Calculated properties

kesterite copper zinc tin selenide; PET-MAD-S 1.6 (machine-learned potential); volume: 23.2 Å3/atom; vs experiment: Cu2ZnSnSe4 (I-42m): volume = 22.93 Å³/atom (diffraction)
AuBiClP (space group R3m, #160); rVV10; a: 4.106 Å; c-axis length: 22.04 Å; density ρ: 7.310 g/cm3; mean nearest-neighbour distance: 2.675 Å; average distance from P to its 4 nearest neighbors: 2.543 Å